r2SCAN meta-GGA run on AuAgTe4 (P2/c), -0.75% uniaxial strain along [010] (remark: without LO-TO splitting) finished: highest zone-center phonon frequency = 170 cm-1; vs experiment: unstrained AuAgTe4 (P2/c): highest zone-centre phonon 158 cm⁻¹ (300 K, polarized Raman)
DFT (PBE) run on Nb3Mn2CoSi3 (No. 38) finished: net magnetic moment = 0.2 μB/atom
Stillinger-Weber (force field) run on zincblende ZnS, uniaxial strain ∥ [001]: -0.8% finished: energy relative to the unstrained cell = 0.211 meV/atom, uniaxial stress, positive in tension = -0.427 GPa
PET-OMat-S (machine-learned potential) run on monoclinic CoGe (C2/m), -2.4% biaxial strain in the (001) plane, other dimensions held finished: energy relative to the unstrained cell = 18.09 meV/atom, mean in-plane stress, positive in tension = -9.631 GPa
DFT (PBE) run on MgSiN2 (No. 160), under biaxial strain of +3% in the (0001) plane, other dimensions fixed finished: mean electron effective mass = 0.23 m_e
DFT (PBEsol) run on CoCl2, atomically thin sheet, +1.5% uniaxial strain along the shortest lattice vector finished: largest spin moment on one atom = 2.465 μB, energy relative to the unstrained cell = 0.128 meV/atom, uniaxial stress, positive in tension = 0.168 N/m
PET-MAD-S 1.6 (machine-learned potential) run on GaAlNAs (No. 156) finished: volume = 16 Å³/atom
DFT (PBE) run on HgY (No. 221), with the lattice vectors of MgY finished: elastic constant C44 = 28.65 GPa, Poisson's ratio (Hill average) = 0.293, longitudinal speed of sound in a polycrystal = 3.049 km/s, transverse speed of sound in a polycrystal = 1.650 km/s, elastic Debye temperature = 181.8 K
revPBE run on Zn2PdAl (F-43m) finished: formation energy = -0.3 eV/atom
PET-OMat-S (machine-learned potential) run on Cu2In2Bi (No. 156) finished: elastic constant C44 = 12.05 GPa, Poisson's ratio (Hill average) = 0.415, longitudinal speed of sound in a polycrystal = 2.900 km/s, transverse speed of sound in a polycrystal = 1.105 km/s, elastic Debye temperature = 133.5 K
DFT (PBEsol) run on BaTeF6 (Fdd2), +2% uniaxial strain along [010] finished: energy relative to the unstrained cell = 0.785 meV/atom, uniaxial stress, positive in tension = 1.095 GPa
DFT (PBEsol) run on InSe, atomically thin sheet, +2.4% in-plane uniaxial strain perpendicular to the shortest lattice vector finished: ionization energy = 5.9 eV
PBEsol+D3(BJ) run on LuAuGe (No. 186), uniaxial strain ∥ [11-20]: +1.5% finished: energy relative to the unstrained cell = 1.634 meV/atom, uniaxial stress, positive in tension = 1.980 GPa
DFT (PBE) run on Re2MoO9 (No. 65) finished: formation energy = -1.7 eV/atom
GFN1-xTB (tight binding) run on WMo3S7Te (P3m1), -2% biaxial strain in the (0001) plane finished: volume = 17 Å³/atom
HSEsol run on ScGeBi3Se7 (No. 156), +3.6% shear, axes [0001] and [11-20] finished: calculated smallest direct gap = 1.047 eV
SevenNet-0 (machine-learned potential) run on CaAuAs (No. 194) finished: bulk modulus = 57 GPa
DFT-LDA run on GaAl3O6 (No. 148) finished: volume = 9 Å³/atom
DFT-LDA run on Fe2CoNi (No. 47), uniaxial strain ∥ [010]: +0.5% finished: net magnetic moment = 1.1 μB/atom
revPBE run on Hf2Au (No. 139), +3% (001) biaxial strain finished: volume = 21 Å³/atom; vs experiment: unstrained Hf2Au (I4/mmm): volume 20.19 Å³/atom (diffraction)
HSE06 hybrid DFT run on Cs2S (No. 194) finished: calculated band gap = 3.1 eV
DFT (PBEsol) run on CaLi9Co2 (No. 191) finished: volume = 17 Å³/atom
DFT-LDA run on Mo2Te3S, atomically thin sheet, biaxially strained in plane by +2.4% finished: lowest optical phonon at the zone centre (negative if imaginary) = 84.34 cm⁻¹
DFT (PBEsol) run on Na2PdC2 (No. 164), -1% (0001) biaxial strain finished: volume = 18 Å³/atom
rSCAN run on CdSnSe2 (P4/nmm) (remark: doubtful: it includes the strain energy of another functional's geometry) finished: formation energy = -0.3 eV/atom
AM05 run on InAl2Sb3 (No. 156), uniaxial strain ∥ [1-100]: +1.5% finished: calculated band gap = 0.3 eV
DFT-LDA run on NiZnSn2 (No. 164), under biaxial strain of -3% in the (0001) plane, other dimensions fixed (remark: without LO-TO splitting) finished: highest zone-center phonon frequency = 268 cm-1
DFT (PBEsol) run on Y2O2Se (No. 139) finished: calculated smallest direct gap = 2.492 eV
PET-MAD-S 1.6 (machine-learned potential) run on NbMoS2Se2 (No. 8) (remark: doubtful: it includes the strain energy of another functional's geometry) finished: formation energy = -1.0 eV/atom
PET-MAD-S 1.6 (machine-learned potential) run on WS3 (No. 129) finished: volume = 28 Å³/atom
r2SCAN meta-GGA run on RuCoSi4 (No. 166) finished: lattice constant a = 3.716 Å, lattice constant c = 20.56 Å, density = 5.517 g/cm³, mean distance to the nearest neighbour = 2.304 Å, shortest distance from Co to its first shell of neighbours = 2.248 Å, longest distance from Co to its first shell of neighbours = 2.316 Å
r2SCAN meta-GGA run on Ba2SnTiO6 (No. 99), +4.5% shear, axes [001] and [100] finished: mean distance to the nearest neighbour = 2.134 Å, shortest distance from Ti to its first shell of neighbours = 1.824 Å, longest distance from Ti to its first shell of neighbours = 1.989 Å